First-principles data

crystal & space group & method & modulus of elasticity in shear [GPa] & elastic modulus (E) [GPa] & lab value \\
\hline
orthorhombic TaNbO5 & Pnma & DFT (r2SCAN) & 60 & 163 & - \\
hexagonal Zr4W3Mo3Re2 & P-6m2 & DFT (r2SCAN) & 69 & 189 & - \\
tetragonal CaCo2Si2 & I4/mmm & DFT (r2SCAN) & 91 & 217 & - \\
Th2RhCu2 & Cmcm & DFT-PBEsol & 27 & 75 & - \\
tetragonal Ba2LaSc2O6 & I4/mmm & DFT (r2SCAN) & 62 & 158 & - \\
rhombohedral Mg8Hg7TcTe16 & R3m & r2SCAN+rVV10 & 12 & 34 & - \\
monoclinic Pb3Zr2TiO12 & P2/c & r2SCAN+rVV10 & 57 & 150 & - \\
trigonal InZr2N3 & P-3m1 & DFT (r2SCAN) & 51 & 136 & - \\
rhombohedral ScIn7O12 & R3 & DFT (r2SCAN) & 70 & 186 & - \\
hexagonal NdPtSb & P6_3mc & DFT (r2SCAN) & 39 & 103 & - \\
monoclinic Mn7Ge3O20 & Cm & DFT (r2SCAN) & 44 & 117 & - \\
trigonal Hf6Tl4B3 & P-3m1 & DFT (r2SCAN) & 63 & 156 & - \\
tetragonal Ti3BeGe4Sb2 & P4/nmm & DFT (r2SCAN) & 88 & 210 & - \\
orthorhombic dibarium ferrite (Ba2Fe2O5) & Imma & r2SCAN+U & 54 & 140 & - \\
tetragonal Rh3PdIn4 & I4/mmm & r2SCAN+rVV10 & 58.6 & 158 & - \\
hexagonal AuHf3N2 & P6_3/mmc & DFT (r2SCAN) & 91 & 238 & - \\
rhombohedral Lu2Y5N6F2 & R-3m & r2SCAN+rVV10 & 102 & 248 & - \\
hexagonal NaTaSeS & P6_3mc & r2SCAN+rVV10 & 55 & 134 & - \\
cubic hafnium(IV) oxide & Fm-3m & DFT (r2SCAN) & 123 & 321 & HfO2 (P21/c): shear modulus = 109.2 GPa (powder, sonic resonance at room temperature); HfO2 (monoclinic, P21/c): Young's modulus = 240 GPa (298 K) \\
tetragonal LaZr4Ru3Sn & P4/nmm & DFT (r2SCAN) & 54 & 140 & - \\
SrPdIn2 & Cmcm & DFT (r2SCAN) & 26 & 67 & - \\
triclinic Ca4IrIn & P-1 & DFT (r2SCAN) & 13 & 35 & - \\
BiCuS & Pnma & DFT (r2SCAN) & 13 & 37 & - \\
tetragonal LaRhSi3 & I4mm & DFT (r2SCAN) & 66 & 167 & - \\
CoPdPt2 & R3m & DFT (r2SCAN) & 85 & 226 & - \\
monoclinic BaAcCu4 & C2/m & DFT (r2SCAN) & 17 & 47 & - \\
hexagonal Co4OsPt3 & P-6m2 & DFT (r2SCAN) & 121 & 314 & - \\
Y7Co6Al5 & C2/m & DFT (r2SCAN) & 39 & 102 & - \\
cubic Fe3Co4Si & Im-3m & DFT (r2SCAN) & 120 & 302 & - \\
tetragonal Ni2Cu4Ag4Al5 & I4/mmm & DFT (r2SCAN) & 47 & 127 & - \\
tetragonal PtCu & P4/mmm & DFT (r2SCAN) & 64 & 176 & - \\
FeCoB8 & Pmn21 & DFT (r2SCAN) & 187 & 456 & - \\